Simulation summary

GLLB-SC predicts that Ge2H2O3 (R-3) (applied [11-20]–[1-100] shear of +2.25%) has a calculated Eg of 7.47 eV.

DFT-HSE06 gives AlIn2P3 (P3m1) a calculated Eg of 1.98 eV.

Experimentally, unstrained MoP (P-6m2) has a band gap of 0 eV (a metal, no gap). DFT-r2SCAN gives MoP (P-6m2) (+3.6% uniaxial strain along [11-20]) a calculated Eg of 0.00 eV.

PBE0 predicts that Hg3MgS2Se2 (P3m1) has a calculated Eg of 1.22 eV.

In the lab, unstrained O3SrTi (perovskite) shows a band gap of 3.2 eV (indirect, approximate). GW (G0W0@PBE) predicts that O3SrTi (R3m) ((11-20) biaxial strain, ε = +2.25%) (remark: doubtful: the cells may differ in a second way, such as a distortion that only some of them made, so their differences needn't come from the stated change) has a calculated Eg of 3.95 eV.

DFT-PBEsol gives Cd3S3SeZn (Pm) (+2.25% strain applied along the [010] axis) a calculated Eg of 1.07 eV.

DFT-HSE06 predicts that ordered Sc0.75Al0.25N (Pm) (under biaxial strain of -3% in the (010) plane, other dimensions fixed) has a calculated Eg of 1.86 eV.

In experiments on unstrained AgZn (phase not stated), the band gap is 0 eV (metallic, no gap). WC predicts that B2 AgZn ((001) biaxial strain, ε = -2.25%) has a calculated Eg of 0.00 eV.

DFT-HSE06 gives Ca2F6Pb (P-3m1) a calculated Eg of 6.23 eV.

RPBE predicts that NiRuTi2 (P4/mmm) (in the unit cell of RuNiAl2) has a calculated Eg of 0.00 eV.

rVV10 predicts that SnGe4SeTe4 (Cm) (-3% biaxial strain in the (100) plane, other dimensions held) (remark: doubtful) has a calculated Eg of 0.36 eV.

DFT-HSE06 gives SrPbSn2O6 (Pmn21) a calculated Eg of 2.29 eV.

r2SCAN0 gives trirutile O6Ta2V (spin-restricted) a calculated Eg of 0.00 eV.

DFT-PBEsol gives NdBO3 (Pnma) (at 3 GPa) (remark: doubtful) a calculated Eg of 0.26 eV.

DFT-PBEsol predicts that WTeMoO9 (P3m1) has a calculated Eg of 1.34 eV.

DFT-PBEsol predicts that ZnSnN2 (P3m1) (on the lattice of ZnGeN2) has a calculated Eg of 0.00 eV.

HSE06@PBE predicts that HfLi8O6 (R-3) has a calculated Eg of 7.20 eV.

As measured, O2Ti (P42/mnm) has a band gap of 3.03 eV (rutile). GW (G0W0@PBE) gives rutile O2Ti a calculated Eg of 3.14 eV.

r2SCAN0 predicts that ScInBi2O6 (R3) has a calculated Eg of 5.13 eV.

DFT (LDA) predicts that Sc2LaAlO6 (R3) (at 6 GPa) has a calculated Eg of 4.07 eV.

DFT-PBE predicts that NiSe (Fm-3m) ((001) biaxial strain, ε = +1.5%) has a calculated Eg of 0.00 eV.

PW91 gives HfTaCN (P4/mmm) a calculated Eg of 0.00 eV.

In the lab, InSe (rhombohedral, R3m) at ambient pressure shows a band gap of 1.32 eV (indirect). r2SCAN+D3(BJ) gives 3R-InSe (under 1.5 GPa pressure) a calculated Eg of 0.84 eV.

In experiments on unstrained CSi (4H, P63mc), the band gap is 3.3 eV (indirect). TASK predicts that 4H-CSi (under biaxial strain of +4.5% in the (0001) plane, other dimensions fixed) has a calculated Eg of 2.68 eV.

HSE06@PBE predicts that vacancy-ordered double perovskite Br6K2Pt has a calculated Eg of 2.18 eV.

DFT (LDA) predicts that SnMoTe4 (P21/m) (at 1 GPa) has a calculated Eg of 0.00 eV.

HSE06@PBE gives rock-salt HLi (+3% [110] uniaxial strain, lateral dimensions fixed) a calculated Eg of 3.85 eV.

optB86b-vdW predicts that CuIrTi2 (P4/mmm) (in the unit cell of Ti2CoCu) has a calculated Eg of 0.00 eV.

HSE06@PBE gives ordered Mo0.5W0.5O3 (P4mm) (+3% strain applied along the [100] axis) a calculated Eg of 1.76 eV.

GFN1-xTB (tight binding) predicts that a two-dimensional structure of S2Zr (ε_biax = -1% in plane) has a calculated Eg of 1.11 eV.

GW (G0W0@PBEsol) predicts that FeSeS (Pmn21) (+2.4% biaxial strain in the (100) plane, other dimensions held) has a calculated Eg of 0.60 eV.

DFT-PBE gives Ruddlesden-Popper O4Sr2Zr a calculated Eg of 3.23 eV.